Ge9Si (space group I-4), temperature: 300 / HSE06 / κ_L along c at 300 K (HSE06, phonon BTE) 42.88 W/(m K)
Nb2TaLiNa2O6 (space group R3m) / r2SCAN / ρ_calc 6.83 g cm⁻³ / energy relative to the most stable decomposition products 18 meV per atom / atomization energy per atom 5.96 eV atom⁻¹
WTa4HfN6 (space group P3) / a learned potential, harmonic, on a structure that the potential relaxed and DFT didn't / wavenumber of the lowest-lying q = 0 optical phonon computed with an ML potential (negative for an unstable mode) 140 1/cm / highest zone-centre mode wavenumber from an ML force field neglecting LO/TO splitting 715 1/cm / MLIP-predicted frequency of the softest cell-doubling mode (negative for an unstable mode) 98 1/cm / largest imaginary phonon frequency from a machine-learning potential (given as negative, 0 if none) 0 1/cm / highest phonon wavenumber calculated with a machine-learning force field 715 1/cm / mean phonon frequency ⟨ω⟩ (MLIP) 395 1/cm
CuAuO2 (space group P21/c), (111) surface / r²SCAN+U / surface energy γ 0.73 J/m2
ReK2N3 (space group Cmcm) / r²SCAN+rVV10 / bulk modulus K 43 GPa
Sn2As3P (space group Imm2), temperature: 900, bands: hse06, carriers: holes, doping: 19 / r²SCAN's bands fitted to HSE06's (with spin-orbit coupling) / energy gap E_g of the band structure used, at the HSE06+SOC level 1.29 eV
BaSrHgGe (space group F-43m) / HSE06 / calculated lowest direct bandgap 0.64 eV
BiMgCs (space group P213) / r2SCAN / shear modulus μ 7 GPa / modulus of elasticity 19 GPa
VHfO3 (space group R-3) / r²SCAN+U / calculated lowest direct bandgap 2.46 eV / calculated band-gap energy (incl. SOC) 2.39 eV
Li11NaP4 (space group Pm-3m) / r²SCAN+rVV10, at 300 K with vibrations / vibrationally corrected r²SCAN volume at 300 K 14.08 Å^3/atom
Lu2O3 (space group C2/m) / PBE0 / calculated E_gap 6.38 eV; vs lab value: Lu2O3 (Ia-3): band gap = 5.79 eV (optical spectra)
TaGeSb (space group P4/nmm) / PBEsol / ρ_calc 11.11 g cm⁻³ / energy relative to the most stable decomposition products -3 meV per atom / DOS at E_F 0.30 per eV per atom
MnB4 (space group Immm), (110) facet / r2SCAN / work function φ 4.94 eV
PtLi2Si (space group P4/mmm) / PBEsol / cell volume per atom 13.0 Å^3/atom
HfO2 (space group Pa-3) / r2SCAN / cell volume per atom 11.4 Å^3/atom; vs lab value: HfO2 (P21/c): volume = 11.53 Å³/atom (diffraction)
SbSe (space group P21/m) / HSE06 / calculated E_gap 0.52 eV
Ta5As4 (space group I4/m), (110) facet / r2SCAN / work function φ 4.02 eV
Re2VTa2 (space group I4mm), (105) facet / r2SCAN / surface energy γ 3.27 J/m2
BiBa3N4 (space group Immm) / r2SCAN / magnetization M 0.00 μB per atom
GaB4N5 (space group P3) / HISS / HISS-predicted energy gap 3.80 eV / calculated difference between the lowest direct and fundamental band gaps (E_dir − E_g) in HISS 0.00 eV
Al2O3 (space group Pbcn) / HSE06 / BTE-calculated a-axis lattice thermal conductivity κ_L at T = 300 K at the HSE06 level 19.51 W/(m K) / κ_ph,b (300 K, HSE06 BTE) 23.31 W/(m K) / κ_L along c at 300 K (HSE06, phonon BTE) 19.75 W/(m K) / Λ at κ_cum/κ_L = 0.5 (HSE06 phonon BTE, 300 K) 30.2 nm / directionally averaged lattice thermal conductivity κ_L of the isotopically pure crystal at 300 K from the HSE06 phonon BTE 20.91 W/(m K) / four-phonon scattering fraction for heat-carrying phonons at 300 K (BTE, HSE06) 2.9 %; vs lab value: Al2O3 (corundum, R-3c): thermal conductivity = 0.3 W/(cm K) (in the basal plane, 298 K), thermal conductivity = 0.33 W/(cm K), or 33 W/(m K) (along c, 298 K)
BaTh2GeNb2O12 (space group C2/c) / HSE06 / calculated E_gap 5.31 eV
Li3YAs2 (space group P-3m1) / TASK / calculated E_gap 1.06 eV
MgTe2 (space group Pbca), temperature: 300 / r²SCAN+rVV10 / largest principal value of the r2SCAN BTE lattice thermal conductivity tensor at 300 K 3.09 W/(m K) / mean κ_lat at 300 K with no phonon–isotope scattering (r2SCAN phonon BTE) 3.18 W/(m K) / r2SCAN BTE 4ph share of heat-carrying phonon scattering at T = 300 K 18.4 % / mean free path above which phonons carry half of the heat at 300 K (Boltzmann transport, r²SCAN) 30.0 nm / lattice contribution to the thermal conductivity along a at 300 K (Boltzmann transport, r2SCAN functional) 3.09 W/(m K) / lattice thermal cond. κ_latt ∥ b (T = 300 K, r2SCAN, Boltzmann eq.) 3.01 W/(m K)